First-principles data

| Compound | Space group | Case | Method | Remark | Result | experiment |
|---|---|---|---|---|---|---|
| Al2 Co2 Si1 | P3̄m1 | -1% uniaxial strain along [0001] | r²SCAN | - | volume 12.6 Å³ per atom | - |
| Ba1 O3 Sn2 | C2/c | - | PBEsol | - | formation energy -1.87 eV per atom | - |
| Mg2 Na2 P1 Sb1 | P4mm | - | AM05 | - | mean electron effective mass 0.19 electron masses | - |
| cubic barium fluoride | Fm3̄m | started as C2/m | RPA@r²SCAN | - | energy relative to the fluorite structure 0.510 meV/atom | - |
| MgScPtAu | F-43m | - | PBEsol | - | lowest optical phonon at the zone centre (negative if imaginary) 69.33 cm⁻¹; electron-phonon coupling constant λ 0.465; electrons' mean free path at 300 K 7.338 nm | - |
| gallium(II) sulfide | R3̄m | +2.25% shear strain between [1-100] and [0001] | N12-SX | - | calculated smallest direct gap 2.770 eV | GaS (3-layer polytype, R-3m): band gap 2.55 eV (film, room-temperature photoluminescence) |
| hafnium oxide | Pca2₁ | +2.4% shear strain between [100] and [010] | BEEF-vdW | - | energy relative to the unstrained cell 2.471 meV/atom; shear stress 2.909 GPa | - |
| Pt2 S3 Se3 Ti1 | P3m1 | - | r²SCAN+D3(BJ) | - | lowest optical phonon at the zone centre (negative if imaginary) 21.11 cm⁻¹ | - |
| Co1 Cu10 Pt1 | C2/m | - | TM | doubtful: it includes the strain energy of another functional's geometry | energy of mixing from PtCu5 and CoCu5 in the Cmmm structure 0.997 meV/atom | - |
| Ag1 Pd1 Y2 | P4/mmm | -2% biaxial strain in the (110) plane | optPBE-vdW | without LO-TO splitting | highest zone-center phonon frequency 174 cm⁻¹ | - |
| Au5 Co1 | Cmmm | - | r²SCAN | not the ground state | volume 16.8 Å³ per atom | - |
| Br2 I1 Nb1 O1 | C2/m | - | r²SCAN+D3(BJ) | - | formation energy -1.61 eV per atom | - |
| Cu1 Mn1 Pt1 Sc1 | F4̄3m | - | HSE06 | - | density of states within about 0.2 eV of the Fermi level 0.448 states/eV per atom; spin polarisation near the Fermi level -3.03 %; largest spin moment on one atom 4.475 μB | - |
| Mo4 Nb3 Ru1 | P4/mmm | - | LDA | - | density of states within about 0.2 eV of the Fermi level 0.946 states/eV per atom | - |
| In1 Ti3 Zn2 | P4/mmm | - | SevenNet-0 (machine-learned potential) | - | shear modulus (Hill average) 26.10 GPa; Young's modulus (Hill average) 72.38 GPa; elastic constant C11 130.9 GPa; elastic constant C12 98.22 GPa; elastic constant C13 93.13 GPa; elastic constant C33 127.6 GPa | - |
| rock-salt indium arsenide | - | +2% biaxial strain in the (001) plane | HISS | - | calculated band gap 0.00 eV | unstrained InAs (F-43m): band gap 0.36 eV (300 K) |